Calculated properties

MnFe4Pt2Ni3 (P4mm) by PET-OMat-S (machine-learned potential) (remark: without LO-TO splitting) -> top zone-centre optical mode 266 cm-1
indium phosphide (InP), +2% (001) biaxial strain by GFN1-xTB (tight binding) (remark: without LO-TO splitting) -> top zone-centre optical mode 325 cm-1 [experiment: unstrained InP (zinc blende (B3), F-43m): highest zone-centre phonon 306.9 cm⁻¹ (confocal micro-Raman)]
rutile (titanium dioxide) by WC (remark: without LO-TO splitting) -> top zone-centre optical mode 803 cm-1 [experiment: highest zone-centre phonon 826 cm⁻¹ (rutile, B2g, highest Raman-active mode)]
PdPt2Ni9 (P4/mmm) by PET-OMat-S (machine-learned potential) (remark: without LO-TO splitting) -> top zone-centre optical mode 259 cm-1
InGaAlP3 (P3m1) by PET-OMat-S (machine-learned potential) (remark: without LO-TO splitting) -> top zone-centre optical mode 423 cm-1
InGaAl2N4 (P-42m) by PET-OMAD-S+D3(BJ) (machine-learned potential) (remark: without LO-TO splitting) -> top zone-centre optical mode 684 cm-1
RbAgI2 (P-3m1), P = 4 GPa by PET-MAD-S 1.6 (machine-learned potential) (remark: without LO-TO splitting) -> top zone-centre optical mode 133 cm-1
Y2SiGeO7 (Cm) by MACE-MPA-0+D3(BJ) (machine-learned potential) (remark: without LO-TO splitting) -> top zone-centre optical mode 969 cm-1
tin monoxide (SnO) (Pmn2_1), -1.2% (010) biaxial strain by DFT-LDA (remark: without LO-TO splitting) -> top zone-centre optical mode 471 cm-1
ordered Mg0.25Cd0.25Zn0.5Te (Cm) by MACE-MPA-0 (machine-learned potential) (remark: without LO-TO splitting) -> top zone-centre optical mode 239 cm-1
YAl3O6 (R3), ε_[0001] = -2.4%, uniaxial by MACE-MPA-0 (machine-learned potential) (remark: without LO-TO splitting) -> top zone-centre optical mode 749 cm-1
ordered Cd0.5Zn0.5Se (R3m), +2% equibiaxial strain in (0001), other strain components zero by Stillinger-Weber (force field) (remark: without LO-TO splitting) -> top zone-centre optical mode 305 cm-1
VTi3Si2Ge2 (Pm) by PET-OMAD-S (machine-learned potential) (remark: without LO-TO splitting) -> top zone-centre optical mode 454 cm-1
BaFBr (P4/nmm), in the unit cell of BaFCl by GGA-PBEsol (remark: without LO-TO splitting) -> top zone-centre optical mode 288 cm-1
WMoSe4 (P-6m2) by GFN1-xTB (tight binding) (remark: doubtful: it relaxed to a cell whose proportions differ from the given one's by over 8%; without LO-TO splitting) -> top zone-centre optical mode 305 cm-1
tetragonal barium titanate by GGA-PBEsol (remark: without LO-TO splitting) -> top zone-centre optical mode 523 cm-1 [experiment: highest zone-centre phonon 519 cm⁻¹ (polycrystal, Raman)]